At the hybrid DFT (HSE06) level, TiNbGa2As2 in P4mm shows an elastic modulus C33 of 227.8 GPa, an elastic modulus C44 of 37.91 GPa, a Voigt-Reuss-Hill Poisson ratio ν_VRH of 0.288, an aggregate compressional wave velocity V_P of 5.422 km s⁻¹, a v_t (polycrystal) of 2.958 km s⁻¹ and a θ_D from the mean sound velocity of 383.6 K.
At the r2SCAN+D4 level, Sr2OI2 in Ibam (under biaxial strain of -1% in the (100) plane) (remark: without LO-TO splitting) shows a maximum zone-center phonon frequency (no LO-TO splitting) of 460 cm-1.
At the DFT (LDA) level, Au5Sn in R32 (+1.5% uniaxial strain along [0001]) shows a volume of 17.7 Å^3/atom. In experiments on unstrained Au5Sn (R32), the volume is 17.88 Å³/atom (diffraction).
According to LC-ωPBE, RbCsHCl in R3m (under biaxial strain of -0.8% in the (0001) plane) has a calculated min. direct gap of 9.716 eV, a strain energy per atom of 0.261 meV per atom and an average in-plane stress (σ_xx + σ_yy)/2 (tensile > 0) of -0.152 GPa.
At the DFT-PBEsol level, TaNbRu4Ir2 in I4/mmm (on the lattice of TaNbRu4Ni2) shows a lowest optical-branch frequency at the BZ center (negative for an imaginary mode) of 108.9 cm-1.
According to hybrid DFT (HSE06), K2S2O5 in P21/m (-1.5% biaxial strain in the (001) plane) has a largest K–ligand distance in the first coordination shell of 3.026 Å and a strain along the (001) plane normal of 2.202 %.
According to DFT (LDA), cobalt disilicide (CoSi2) in I4/mcm has a volume of 11.6 Å^3/atom. Experimentally, CoSi2 (Fm-3m) has a volume of 12.87 Å³/atom (diffraction).
According to rev-vdW-DF2, strontium pyrovanadate (Sr2V2O7) in C2/m has an orientationally averaged effective hole mass (harmonic average) of 2.873 mₑ.
According to HISS, herzenbergite (tin monosulfide) (under biaxial strain of -1.5% in the (001) plane) has a calculated E_gap of 1.45 eV. Experiment gives unstrained SnS (Pnma) a band gap of 1.1 eV.
At the SOGGA level, MoHfGe in Pnma shows an electronic density of states near the Fermi level (within about 0.4 eV) of 0.455 states/eV per atom.
At the rVV10 level, Ag2Y in I4/mmm shows an electronic density of states near the Fermi level (within about 0.2 eV) of 0.434 states/eV per atom and an average Fermi velocity of 5.649 10⁵ m/s.
At the r2SCAN+rVV10 level, HfNbMn2 in P4/mmm shows a magnetization M of 0.14 Bohr magnetons per atom.
At the DFT (r2SCAN) level, PdLaGe in I41md shows a ΔE_f of -1.02 eV per atom.
According to rVV10, Pt2ZrSSe5 in P3m1 has a lowest optical-branch frequency at the BZ center (negative for an imaginary mode) of 25.60 cm-1.
According to hybrid DFT (HSE06), ordered Na0.5Li1.5Se in P-4m2 (constrained to the NaLi3Te2 lattice) has a calculated E_gap of 3.10 eV.
According to DFT (r2SCAN), SnInNaF6 in P312 (under biaxial strain of +0.5% in the (0001) plane) has a calculated E_gap of 3.32 eV.
At the DFT (r2SCAN) level, Mn4TiSc in F-43m (remark: doubtful) shows an electronic density of states near the Fermi level (within about 0.2 eV) of 1.025 states/eV per atom, a degree of spin polarisation around E_F of -58.04 % and a maximum atom-resolved spin moment of 3.518 μB.
According to PBEsol+SOC, GaNiF6 in R-3 has a magnetization M of 0.13 Bohr magnetons per atom.
According to TPSS, rock salt manganese selenide (remark: not the ground state) has a volume of 19.6 Å^3/atom. When MnSe (Fm-3m) is measured, the volume is 20.66 Å³/atom (diffraction).
According to hybrid DFT (HSE06), tetragonal copper nitroprusside (CuFeC5N6O) (remark: without LO-TO splitting) has a maximum zone-center phonon frequency (no LO-TO splitting) of 2334 cm-1.
At the evGW@r2SCAN level, Cu2Mg2Ba3As4 in P-3m1 shows a calculated E_gap of 0.60 eV.
According to hybrid DFT (HSE06), Au3Nb in P4/mmm has an electronic density of states near the Fermi level (within about 0.2 eV) of 0.458 states/eV per atom, an average Fermi velocity of 7.340 10⁵ m/s, an isotropic shear modulus μ (Hill approximation) of 45.91 GPa, an aggregate Young's modulus Y (VRH) of 126.0 GPa, an elastic modulus C11 of 224.3 GPa and an elastic modulus C12 of 125.5 GPa.
According to rev-vdW-DF2, Ba2CoGa in R3m (+1% uniaxial strain along [11-20]) has a volume of 34.4 Å^3/atom.
According to PET-MAD-S 1.6 (machine-learned potential), TiPdCu in I4mm has a volume of 14.2 Å^3/atom.
According to PET-OMat-S (machine-learned potential), CuAg2GeTe4 in I-42m has an elastic modulus C44 of 19.30 GPa, a Voigt-Reuss-Hill Poisson ratio ν_VRH of 0.369, an aggregate compressional wave velocity V_P of 3.205 km s⁻¹, a v_t (polycrystal) of 1.458 km s⁻¹ and a θ_D from the mean sound velocity of 157.4 K.
At the MACE-MPA-0 (machine-learned potential) level, Ga2AlAu3O6 in C2/m shows a B_0 of 139 GPa.
At the CAM-B3LYP level, Mg2Sn2Se3Te in Cm (-1% biaxial strain in the (100) plane) shows a calculated E_gap of 2.71 eV.
According to DFT-PBEsol, Zn3BeS4 in R3m has a relative energy vs. the P-43m polymorph of 17.66 meV per atom.
According to hybrid DFT (HSE06), Na2LaBiTeS3 in Pm (+1% uniaxial strain along [001], other dimensions held) has a calculated E_gap of 2.46 eV.
At the hybrid DFT (HSE06) level, RhGaLi2O4 in P2/m shows a calculated min. direct gap of 3.564 eV, an orientationally averaged effective hole mass (harmonic average) of 1.911 mₑ, an isotropic shear modulus μ (Hill approximation) of 72.45 GPa, an aggregate Young's modulus Y (VRH) of 185.3 GPa, a Voigt-Reuss-Hill Poisson ratio ν_VRH of 0.279 and an aggregate compressional wave velocity V_P of 6.414 km s⁻¹.
According to DFT-PBEsol, TaNi4 in I4/m has a ΔE_f of -0.27 eV per atom.
At the mBEEF level, Li2KF3 in Immm (remark: doubtful) shows an orientationally averaged effective hole mass (harmonic average) of 2.573 mₑ.